Calculated properties

When AlNiLa2O6 (space group R-3) is calculated with PBEsol+SOC, the net magnetic moment μ is 0.10 Bohr magnetons per atom.
When RhIr2Se8 (space group P-1) is calculated with PET-OMAD-S (machine-learned potential) (remark: without LO-TO splitting), the highest optical phonon frequency at Γ is 242 cm⁻¹.
When Sn3GeTe4 (space group P2/c) is calculated with hybrid DFT (HSE06), the theoretical Eg (direct) is 0.207 eV.
We ran DFT (PBEsol) on CoAl4 (space group Cmmm) and found that its theoretical Eg is 0.00 eV.
When Ti4InSnC2 (space group P-6m2) is calculated with PET-OMAD-S (machine-learned potential), the cell volume per atom is 14.6 A^3/atom.
We ran DFT (PBEsol) on MgCu2Cl4 (space group Aem2) (at 0.5 GPa) (remark: doubtful) and found that its harmonic mean of the directional hole effective masses is 1.575 m0.
When AlNiMoTa (space group F-43m) (+0.75% [001] uniaxial strain) is calculated with DFT (PBEsol), the cell volume per atom is 14.5 A^3/atom.
When Na3TeF (space group Pm-3m) is calculated with revTPSS, the cell volume per atom is 20.6 A^3/atom.
When alpha-BeO (-1.2% [1-100] uniaxial strain) is calculated with WC, the theoretical Eg is 7.63 eV. In experiments on unstrained BeO (P63mc), the band gap is 10.6 eV.
We ran hybrid DFT (HSE06) on Hf2IrAl5 (space group C2/m) and found that its theoretical Eg is 0.00 eV.
We ran vdW-DF3-opt1 on Cu4Cd3GeBi4 (space group P-43m) and found that its average DOS within approximately ±0.4 eV of the Fermi level is 0.352 states/eV per atom.
We ran DFT (PBEsol) on NiIn5 (space group I4/mcm) (+1.5% biaxial strain in the (001) plane) and found that its average DOS within approximately ±0.4 eV of the Fermi level is 0.348 states/eV per atom, its strain energy per atom is 1.464 meV per atom and its mean in-plane stress (negative in compression) is 0.880 GPa.
When C10H8ClP3 (space group P-1) is calculated with r2SCAN+D3(BJ), the formation enthalpy is 0.06 eV/atom.
We ran HSE06+D3 on LiH3N3C3Se3Cl (space group R3m) and found that its theoretical Eg is 1.99 eV.
We ran optPBE-vdW on VPt2TeSe5 (space group Cm) (remark: doubtful: it relaxed to a cell whose proportions differ from the given one's by over 8%) and found that its average DOS within approximately ±0.2 eV of the Fermi level is 0.265 states/eV per atom, its spin polarization near the Fermi level is -6.96 % and its maximum local spin moment is 1.038 μB.
We ran PBEsol+DMFT on CoMnB2 (space group Pmc21) (at 8 GPa) and found that its largest screened d-shell local moment in the paramagnetic phase is 0.812 μB, its max. d-shell μ_inst is 2.042 μB and its quasiparticle mass enhancement 1/Z is 1.734.
When Ga3AlAu4O8 (space group P1) is calculated with DFT (r2SCAN), the harmonic mean of the directional hole effective masses is 1.008 m0.
When SnInCu2 (space group Pmmn) (P21/m before relaxation) is calculated with rVV10, the average DOS within approximately ±0.2 eV of the Fermi level is 0.349 states/eV per atom.
We ran DFT (PBEsol) on α-Cr (-0.5% equibiaxial strain in (001)) and found that its average DOS within approximately ±0.2 eV of the Fermi level is 0.691 states/eV per atom, its mean Fermi speed is 5.326 10⁵ m/s, its strain energy per atom is 1.316 meV per atom and its mean in-plane stress (negative in compression) is -2.966 GPa.
When AlN (space group Fm-3m) (+0.75% [001] uniaxial strain) is calculated with TASK, the harmonic mean of the directional hole effective masses is 0.651 m0.
We ran AM05 on GaTlCa2N2 (space group P4mm) (remark: doubtful: the k-mesh, or the interpolation on it, may be too coarse) and found that its average DOS within approximately ±0.2 eV of the Fermi level is 0.135 states/eV per atom.
We ran DFT (r2SCAN) on ZrHf3O8 (space group I-42m) (+1% equibiaxial strain in (001)) and found that its cell length a is 5.118 angstrom, its unit-cell parameter c is 10.37 angstrom, its mass density is 9.225 g/cm3, its ⟨dNN⟩ is 2.070 angstrom, its shortest bond length from Zr to its first coordination sphere is 2.083 angstrom and its longest center-to-vertex distance in the Zr coordination polyhedron is 2.083 angstrom.
We ran MACE-MPA-0 (machine-learned potential) on CsTaCl3 (space group P63/mmc) and found that its formation enthalpy is -1.30 eV/atom.
When L12 SnPd3 (space group Pm-3m) (+3% equibiaxial strain in (111)) is calculated with DFT (r2SCAN), the cell volume per atom is 16.6 A^3/atom. Experiment gives unstrained SnPd3 (Pm-3m) a volume of 15.61 Å³/atom (diffraction).